{"formula": "TiS", "case": "(10-10)-oriented film, approximately 8 Å thick, with Te on the outermost S sites", "xc": "DFT-LDA", "net moment [μB per atom]": 0.00}
{"formula": "(0001)-oriented Ru3Ga surface", "sg": "P63/mmc", "case": "thickness t = 6.5 Å", "xc": "RPBE", "net moment [μB per atom]": 0.15}
{"formula": "HfVS4", "sg": "C2/m", "case": "freestanding sheet, thickness of 2 layers", "xc": "DFT (r2SCAN)", "net moment [μB per atom]": 0.17}
{"formula": "(100)-oriented Cu2Sb-type MnAlGe surface", "sg": "P4/nmm", "case": "thickness t = 5.8 Å", "xc": "DFT (PBEsol)", "net moment [μB per atom]": 0.77}
{"formula": "rutile VO2", "xc": "DFT (PBEsol)", "net moment [μB per atom]": 0.33}
{"formula": "MnFeAl2", "sg": "P4/mmm", "measured": "MnFeAl2 (alloy, Pm-3m): saturation moment per atom 0.4725 μB (5 K, vibrating sample magnetometry)", "xc": "DFT-LDA", "net moment [μB per atom]": 0.59}
{"formula": "(001)-oriented FeSiO3 surface", "sg": "C2/c", "case": "thickness t = 9.9 Å", "xc": "PBE0", "net moment [μB per atom]": 0.80}
{"formula": "Pt2Ni", "sg": "P-3m1", "xc": "WC", "net moment [μB per atom]": 0.44}
{"formula": "ordered TiCl1.5Br1.5", "sg": "Cm", "case": "freestanding sheet, thickness of 2 layers", "xc": "optB88-vdW", "net moment [μB per atom]": 0.25}
{"formula": "Co", "case": "(111)-oriented film, approximately 8 Å thick, with Pt on the outermost Co sites", "xc": "revPBE", "net moment [μB per atom]": 0.96}
{"formula": "RuRhCo2", "sg": "P4/mmm", "xc": "DFT (PBE)", "net moment [μB per atom]": 0.64}
{"formula": "TiNbO4", "sg": "I-4m2", "xc": "DFT (PBEsol)", "net moment [μB per atom]": 0.09}
{"formula": "Fe3Ge", "sg": "Pm-3m", "case": "(111) surface, 8.3 Å film", "xc": "revPBE", "net moment [μB per atom]": 1.67}
{"formula": "TaN", "case": "(11-20)-oriented film, approximately 9 Å thick, with V on the outermost Ta sites", "xc": "DFT (PBE)", "net moment [μB per atom]": 0.27}
{"formula": "(10-10)-oriented NiFe surface", "sg": "R-3m", "case": "thickness t = 3.6 Å", "xc": "DFT (PBE)", "net moment [μB per atom]": 1.82}
{"formula": "CoPdNi", "sg": "P3m1", "xc": "DFT (PBE)", "net moment [μB per atom]": 0.93}
{"formula": "TiAlO3", "sg": "R-3", "xc": "DFT (PBE)", "net moment [μB per atom]": 0.20}
{"formula": "L21 Co2FeAl", "measured": "saturation moment per atom 1.38 μB", "xc": "DFT (PBE)", "net moment [μB per atom]": 1.23}
{"formula": "(100)-oriented MgMnGe surface", "sg": "P4/nmm", "case": "thickness t = 3.9 Å", "xc": "DFT (PBE)", "net moment [μB per atom]": 1.11}
{"formula": "(100)-oriented BaSrCuO3 surface", "sg": "Pmmn", "case": "thickness t = 7.4 Å", "xc": "DFT (r2SCAN)", "remark": "doubtful", "net moment [μB per atom]": 0.04}
{"formula": "(110)-oriented Heusler ZrCo2Sn surface", "case": "thickness t = 4.4 Å", "xc": "r2SCAN+rVV10", "net moment [μB per atom]": 0.24}
{"formula": "CaMn2Se4", "sg": "Fd-3m", "xc": "PW91", "remark": "not the ground state", "net moment [μB per atom]": 1.14}
{"formula": "1T-CrTe2", "sg": "P-3m1", "case": "freestanding sheet, thickness of 3 layers", "xc": "DFT-LDA", "net moment [μB per atom]": 0.79}
{"formula": "MoNiSi", "sg": "F-43m", "case": "(110) surface, 9.9 Å film", "xc": "DFT (PBE)", "net moment [μB per atom]": 0.31}
{"formula": "(001)-oriented B20 CrSi surface", "case": "thickness t = 4.6 Å", "xc": "DFT (PBE)", "net moment [μB per atom]": 0.00}
{"formula": "fcc Ni", "measured": "saturation moment per atom 0.6 μB (bulk value)", "xc": "DFT (PBEsol)", "net moment [μB per atom]": 0.60}
{"formula": "Fe3Ni", "sg": "Cmmm", "xc": "DFT-LDA", "net moment [μB per atom]": 2.04}
{"formula": "CoAl4", "sg": "R-3m", "xc": "DFT (PBE)", "net moment [μB per atom]": 0.12}
{"formula": "(100)-oriented ordered MnSi0.5Ge0.5 surface", "sg": "P21", "case": "thickness t = 9.3 Å", "xc": "DFT (PBE)", "net moment [μB per atom]": 0.85}
{"formula": "(10-10)-oriented NiAs-type CrSb surface", "case": "thickness t = 3.5 Å", "xc": "DFT-LDA", "remark": "doubtful: a reported test of magnetic order or of stability may not show what is said of it", "net moment [μB per atom]": 1.57}
{"formula": "(001)-oriented FeB surface", "sg": "Cmcm", "case": "thickness t = 4.4 Å", "xc": "DFT-LDA", "net moment [μB per atom]": 0.72}
{"formula": "Fe2Pt3Ni", "sg": "P2/m", "case": "(001) surface, 6.6 Å film", "xc": "RPBE", "net moment [μB per atom]": 1.37}